Computed values

compound; symmetry; system; theory; remark; result; measured
rhombohedral ordered Cd₀.₄Zn₀.₆S₀.₆Se₀.₄; R3m; -; MACE-MPA-0 (machine-learned potential); without LO-TO splitting; highest-frequency Γ mode without LO–TO splitting 305 cm⁻¹; -
monoclinic Al9 Co2; P2₁/c; on the lattice of Ir2Al9; PBE; -; D(E) averaged from about 0.4 eV below to about 0.4 eV above EF 0.301 states/eV per atom; -
SnHgSeTe; Pmm2; -3% uniaxial strain along [001]; r2SCAN; -; average volume per atom 28.7 Å³/atom; -
orthorhombic Al1 O8 Sc1 Ta2; Imm2; -; LDA; -; reciprocal of the direction-averaged inverse hole effective mass 2.076 m_e; -
monoclinic ordered LiCl₀.₇₅Br₀.₂₅; C2/m; +3% biaxial strain in the (001) plane, other dimensions held; PBEsol; -; "average nearest-neighbor distance ⟨dNN⟩ 2.551 Å; distance from bromine to the closest atom in its first coordination shell 2.656 Å; distance from Br to its farthest first-shell neighbor 2.716 Å"; -
rhombohedral Co2 Ni2 Pt1; R-3m; -0.8% biaxial strain in the (0001) plane; PET-OMat-S (machine-learned potential); -; "elastic strain energy 2.222 meV per atom; mean in-plane normal stress in the tension-positive convention -3.751 GPa"; -
rhombohedral ordered AuCl₀.₅Br₀.₅; R-3m; -; LDA; -; "ρ_calc 10.42 g/cm^3; average nearest-neighbor distance ⟨dNN⟩ 2.717 Å; a-axis lattice constant 4.000 Å; c-axis lattice parameter 17.57 Å; average distance from the Au site to its 6 nearest neighbors 2.735 Å"; -
cubic Ag1 Al1 Ni1 Ru1; F-43m; -; SevenNet-0 (machine-learned potential); -; formation energy per atom 0.01 eV atom⁻¹; -
AuCu3-type ScIn3; Pm-3m; -; PBEsol; -; bulk modulus 65 GPa; -
rhombohedral Co1 Ni1 Si4; R-3m; +1% biaxial strain in the (10-10) plane; CHGNet 0.3.0 (machine-learned potential); -; average volume per atom 13.1 Å³/atom; -
tetragonal ordered CsCl₀.₅Br₀.₅; P4/mmm; -; r2SCAN; -; average volume per atom 38.1 Å³/atom; -
trigonal Hf1 S3 Se1 Sn1; P3m1; -; PBE+D3(BJ); -; average volume per atom 22.9 Å³/atom; -
orthorhombic Pb1 Se1 Te1 Zn1; Fmmm; at 6 GPa; PBEsol; -; "a-axis lattice constant 7.264 Å; b lattice parameter 8.980 Å; c-axis lattice parameter 11.00 Å; ρ_calc 8.869 g/cm^3; average nearest-neighbor distance ⟨dNN⟩ 2.859 Å; distance from lead to the closest atom in its first coordination shell 2.829 Å"; -
tetragonal La2 O6 Ti1 Zn1; P4/mmm; -; PBE; doubtful: it includes the strain energy of another functional's geometry; formation energy per atom -2.85 eV atom⁻¹; -
orthorhombic Al3 As1 Bi1 P1; Imm2; -; TPSS; -; calculated Eg (direct) 0.828 eV; -
tetragonal ordered SrHf₀.₅Ti₀.₅O₃; I4/m; -; SevenNet-l3i5 (machine-learned potential); -; formation energy per atom -3.26 eV atom⁻¹; -
hexagonal GaP; -; -2.4% uniaxial strain along [0001], other dimensions held; BLYP+D3; -; "elastic strain energy 7.339 meV per atom; uniaxial stress σ (positive in tension) -4.543 GPa"; -
cubic Al1 Cu1 Ni1 Rh1; F-43m; -; PBE; -; average volume per atom 12.7 Å³/atom; -
rhombohedral Al3 O6 Sc1; R3; +1.2% uniaxial strain along [0001]; rigid-ion Morse (force field); -; "elastic strain energy 1.392 meV per atom; uniaxial stress σ (positive in tension) 4.103 GPa"; -
bcc Fe; Im-3m; -; PBE; -; "elastic stiffness constant C12 147.7 GPa; elastic stiffness constant C44 104.7 GPa; largest atomic spin magnetic moment 2.216 Bohr magnetons; Poisson's ratio (Voigt–Reuss–Hill average) 0.303; polycrystalline longitudinal elastic wave velocity vl 6.123 km s⁻¹; transverse wave speed cT in a polycrystalline solid 3.253 km s⁻¹"; C12 141 GPa (α, single crystal), C44 116 GPa (α, 298 K), ordered moment 2.175 μB (α, for Fe, 300 K, spin moment), Poisson's ratio 0.28 (welded), longitudinal speed of sound 5950 m/s, or 5.95 km/s (293 K), transverse speed of sound 3.24 km/s (α, 298 K)
monoclinic Nb2 W5; C2/m; +1% uniaxial strain along [100]; MACE-MPA-0 (machine-learned potential); -; average volume per atom 16.7 Å³/atom; -
CoCu3; Pmmm; -; MEAM (force field); without LO-TO splitting; highest-frequency Γ mode without LO–TO splitting 237 cm⁻¹; -
rhombohedral Cd1 Cu1 O6 Sn2; R3; -; MACE-MPA-0 (machine-learned potential); -; "elastic stiffness constant C11 218.3 GPa; elastic stiffness constant C12 139.9 GPa; elastic stiffness constant C13 80.27 GPa; elastic stiffness constant C33 153.4 GPa; elastic stiffness constant C44 -12.84 GPa"; -
cubic ordered CdTe₀.₂₅S₀.₇₅; P-43m; +0.8% uniaxial strain along [111]; PET-MAD-S 1.6+D3(BJ) (machine-learned potential); without LO-TO splitting; highest-frequency Γ mode without LO–TO splitting 272 cm⁻¹; -
monoclinic ordered W₀.₂₅Mo₀.₇₅S₁.₂₅Se₀.₇₅; Pm; -; PBE+D3(BJ); -; average volume per atom 18.3 Å³/atom; -
cubic Ba2 La1 Nb1 O6; Fm-3m; -; LAK; -; average volume per atom 17.0 Å³/atom; Ba2 La1 Nb1 O6 (C2/m): volume 16.10 Å³/atom (diffraction)
rhombohedral Co1 Ni1 Pt2 Si8; R3m; -; SevenNet-l3i5 (machine-learned potential); -; elastic stiffness constant C44 13.13 GPa; -
tetragonal Ag1 Ca2 In1 O4; P4/mmm; -; PBE; doubtful; reciprocal of the direction-averaged inverse hole effective mass 0.637 m_e; -
orthorhombic ordered Al₀.₂₅Ga₀.₇₅N; Pmm2; -; LDA; -; formation energy per atom -0.61 eV atom⁻¹; -
Nb1 S1 Se1; -; two-dimensional (2D) nanosheet; PBE; -; D(E) averaged from about 0.2 eV below to about 0.2 eV above EF 0.930 states/eV per atom; -
trigonal Ag1 Pt1 Ru2; P3m1; at 8 GPa; LDA (VWN); -; D(E) averaged from about 0.4 eV below to about 0.4 eV above EF 0.676 states/eV per atom; -
tetragonal PbTiO3; P4mm; +3% biaxial strain in the (110) plane; PBEsol; doubtful; c-axis lattice parameter 4.316 Å; unstrained PbTiO3 (P4mm): a = 3.895, c = 4.171 Å (90 K, diffraction)